First-principles data

monoclinic CaMnCl4 in P2/m, no. 10 by r2SCAN (remark: doubtful) => mean electron effective mass 1.82 electron masses
TiCu2 in P6/mmm, Mg substituting for Ti, 1 in 9 by LDA (remark: doubtful: it includes the strain energy of another functional's geometry) => substitution energy 1.1 eV
FeAl3Si2 in Pbcn, Zn substituting for Al (10-fold site), 1 in 12 by LDA => density of states within about 0.4 eV of the Fermi level 0.274 states/eV per atom
orthorhombic Sr4Fe4O11 in Cmmm, no. 65, Cl substituting for O (ClO) (site 2 of 3), 1 in 22 by r2SCAN (remark: not the ground state) => lattice constant a 7.999 Å, lattice constant b 10.98 Å, lattice constant c 5.458 Å, mean distance from the doped site to its 2 nearest neighbours 2.258 Å, change in volume per atom 4.572 %
rhombohedral Pd8AuSn6 in R-3, no. 148, neutral vacancy on the Sn sublattice (VSn), 30-atom cell by r2SCAN+SOC => density of states within about 0.4 eV of the Fermi level 0.405 states/eV per atom
Mg2Y3CrS8 in R-3m by r2SCAN+rVV10 => largest spin moment on one atom 2.953 μB
tetragonal Hf3RuPd2(110) in P4/mmm, no. 123, 9.0 Å film by r2SCAN => density of states within about 0.2 eV of the Fermi level 0.669 states/eV per atom
orthorhombic Co2Ge(100) in Pnma, no. 62, 7.4 Å film by HISS => calculated band gap 0.0 eV [lab value: bulk Co2Ge (hexagonal, P63/mmc): band gap 0 eV (metallic, no gap)]
Ba2MgGa4Al3 in P-4m2, neutral Ba vacancy, 30-atom cell by HSE06 => density of states within about 0.4 eV of the Fermi level 0.309 states/eV per atom
tungstenite (WS2) in P63/mmc, no. 194 by rev-vdW-DF2 => calculated widest gap near the Fermi level 0.982 eV, calculated gap between filled and empty levels 0.982 eV [lab value: band gap 1.4 eV (layered van der Waals crystal, 300 K, ionic liquid-gated ambipolar transistor transfer curves)]
orthorhombic Sr5BiAs2 in Fmmm, no. 69, Si substituting for As (SiAs), 1 in 8 by PBEsol => density of states within about 0.4 eV of the Fermi level 0.317 states/eV per atom
monoclinic SrRhBi(010) in P21/m, no. 11, 9.0 Å film by HSE06 (remark: doubtful: it includes the strain energy of another functional's geometry) => surface energy 0.9 J/m²